DFT results

We ran PBE on AlSn [P-6m2] (remark: doubtful) and found that its energy relative to the C2/m structure is 46.58 meV/atom.
When AlBiO6Sc2 [R3, #146] (uniaxially strained by +1% along [0001]) is calculated with r2SCAN, the calculated band gap is 2.96 eV.
We ran optB88-vdW on Mo2SSe3 [Pmn21, #31] and found that its hole mass (harmonic mean over directions) is 0.878 m_e.
When LiNaO6Ta2 [R3, #146] is calculated with PBEsol (remark: doubtful: it includes the strain energy of another functional's geometry), the energy of formation is -2.72 eV per atom.
We ran SevenNet-0 (machine-learned potential) on hcp Ta [P63/mmc] and found that its volume is 18.8 Å³ per atom. Measurements on Ta (P-421m) find a volume of 18.34 Å³/atom (diffraction).
We ran PBE+D3(BJ) on HfTe2 [P63mc, #186] and found that its elastic constant C33 is 47.91 GPa, its elastic constant C44 is 12.85 GPa and its Poisson's ratio (Hill average) is 0.231.
We ran PBE on AlGaN3Sc [I4mm, #107] and found that its hole mass (harmonic mean over directions) is 0.332 m_e.
When O7RuSr3Zr [I4mm, #107] is calculated with SevenNet-l3i5 (machine-learned potential), the lowest optical phonon at the zone centre (negative if imaginary) is 42.95 cm⁻¹.